DFT results

MACE-MPA-0 (machine-learned potential) run on Zn3Hg3S4Te2 (P3m1) (remark: without LO-TO splitting) finished: top zone-centre optical mode = 275 cm-1
DFT-PBEsol run on Be2SnGeBi4 (I-4) finished: electronic DOS in a window of about ±0.2 eV centered on the Fermi energy = 0.082 states/eV per atom
MGGAC run on ZrAuCuIn (F-43m) (remark: doubtful) finished: avg. Fermi velocity vF = 6.423 10⁵ m/s
DFT-r2SCAN run on CaLi4As2 (R-3m) finished: harmonic average of the effective mass of holes over crystal directions = 0.369 m_0
SevenNet-0 (machine-learned potential) run on TiVIr6 (P-6m2) finished: arithmetic mean of the Voigt and Reuss shear moduli = 68.69 GPa, Hill Young's modulus EH = 190.9 GPa, C11 = 375.8 GPa, C12 = 241.3 GPa, C13 = 233.1 GPa, C33 = 434.5 GPa
TPSS run on Al5NAs2Sb2 (Cm), at 2 GPa finished: mean atomic volume = 22 A^3/atom
Vashishta (force field) run on SiO2 (P6322), uniaxial strain ε = -3% along [1-100] finished: mean atomic volume = 14 A^3/atom [experiment: unstrained SiO2 (P3221): volume 12.54 Å³/atom (diffraction)]
SCAN0 run on InAl2As3 (Cm), Cm ordered phase (remark: doubtful: it includes the strain energy of another functional's geometry) finished: total-energy difference E − E(ordered Cc) = 9.464 meV per atom
SG4 run on Fe3Ga2Si4 (Cmcm), on the lattice of Fe3Al2Si4 finished: electronic DOS in a window of about ±0.4 eV centered on the Fermi energy = 0.334 states/eV per atom
DFT-HSE06 run on LiAgTlAlS4 (I-4) finished: me* = 0.34 m_0
DFT-r2SCAN run on ZrTi2GeO8 (Cm), under 10 GPa pressure finished: a-axis lattice constant = 10.39 angstrom, unit cell dimension b = 3.764 angstrom, c = 7.497 angstrom, ρ_calc = 4.707 g/cc, ⟨dNN⟩ = 1.889 angstrom, min. O–1NN distance = 1.845 angstrom
BEEF-vdW run on FeCoAl (I4mm), on the lattice of FeCoGa finished: electronic DOS in a window of about ±0.2 eV centered on the Fermi energy = 0.659 states/eV per atom, avg. Fermi velocity vF = 3.685 10⁵ m/s, electron spin polarization in an energy window around EF = -38.63 %, maximum spin magnetic moment on a single atom = 2.371 μ_B
DFT-r2SCAN run on YRu2Li3 (P6/mmm) finished: bulk modulus K = 70 GPa
MACE-MPA-0 (machine-learned potential) run on ordered Sc2S0.5Te2.5 (C2/m) finished: bulk modulus K = 30 GPa
PET-MAD-S 1.6 (machine-learned potential) run on Na2CdGeS4 (I-42m) finished: min. optical phonon freq. at Γ (imag. as negative) = 57.84 cm-1
GAM run on Pb2MgSbBi (Cmc21) (remark: doubtful: it relaxed to a cell whose proportions differ from the given one's by over 8%) finished: min. optical phonon freq. at Γ (imag. as negative) = 18.25 cm-1
DFT-r2SCAN run on Zr4Ti2NbBi (Amm2) finished: a-axis lattice constant = 4.794 angstrom, unit cell dimension b = 6.913 angstrom, c = 10.24 angstrom, ρ_calc = 7.459 g/cc, ⟨dNN⟩ = 2.917 angstrom
TPSS run on InGaAl8As4Bi6 (Pm), on the lattice of InGaAl8As4Sb6 finished: reflectance R at λ = 589 nm = 41.03 %, refractive index at 589 nm = 4.307, imaginary part of the refractive index at 589 nm = 1.026, refractive index at 193 nm = 0.909, imaginary part of the refractive index at 193 nm = 2.307
QSGW run on KAlO2 (P63/mmc) finished: theoretical min. direct gap = 8.523 eV
DFT (LDA) run on VCr (Imma) finished: electronic DOS in a window of about ±0.2 eV centered on the Fermi energy = 0.735 states/eV per atom, avg. Fermi velocity vF = 4.547 10⁵ m/s
WC run on Ir2NiAg3 (C2/m) finished: electronic DOS in a window of about ±0.2 eV centered on the Fermi energy = 1.250 states/eV per atom
r2SCAN+D3(BJ) run on SiCAs2 (Pmn21) finished: mean atomic volume = 17 A^3/atom
DFT-r2SCAN run on C6H6BIO2 (P-1), under 1 GPa pressure finished: me* = 1.83 m_0
TM run on TiCoCu (I4mm), under 7.5 GPa pressure finished: electronic DOS in a window of about ±0.2 eV centered on the Fermi energy = 0.698 states/eV per atom, avg. Fermi velocity vF = 2.270 10⁵ m/s, electron spin polarization in an energy window around EF = -42.08 %, maximum spin magnetic moment on a single atom = 0.809 μ_B